{"formula": "wurtzite magnesia", "sg": "P63mc", "xc": "DFT-PBEsol", "static dielectric constant ε0": 6.0, "expt.": "MgO (phase not stated): static permittivity 9.65 (298 K, 10^2 to 10^8 Hz)"}
{"formula": "PtGeSeTe", "sg": "R3m", "xc": "DFT-PBEsol", "density of electronic states g(E) within roughly 0.2 eV on either side of the Fermi level [states/eV per atom]": 0.489, "average electron speed at the Fermi level [10⁵ m/s]": 9.267}
{"formula": "stannous oxide", "sg": "Fm-3m", "xc": "PW91", "cell volume per atom [Å³/atom]": 17.0, "expt.": "SnO (P4/nmm): volume 17.46 Å³/atom (diffraction)"}
{"formula": "TiVCN", "sg": "R3m", "xc": "DFT-PBEsol", "ρ0λ within the basal plane [10⁻¹⁶ Ω m²]": 8.103, "ρ0 × λ (∥ c) [10⁻¹⁶ Ω m²]": 13.81}
{"formula": "rock-salt TaC", "sg": "Fm-3m", "case": "+0.75% uniaxial strain along [111]", "xc": "LAK", "calculated band gap Eg [eV]": 0.00}
{"formula": "H2MnO2", "sg": "C2/m", "xc": "PBE0", "max. atomic spin moment ms [Bohr magnetons]": 4.318, "expt.": "H2MnO2 (P-3m1): ordered moment 4.95 μB (for Mn, at a low temperature)"}
{"formula": "ordered Ba0.5Sr0.5In3", "sg": "Fm-3m", "xc": "DFT-r2SCAN", "cell volume per atom [Å³/atom]": 29.6}
{"formula": "HfZr2TiO8", "sg": "C222", "xc": "rev-vdW-DF2", "remark": "doubtful", "directional harmonic mean hole mass ⟨1/mh*⟩⁻¹ [m0]": 2.748}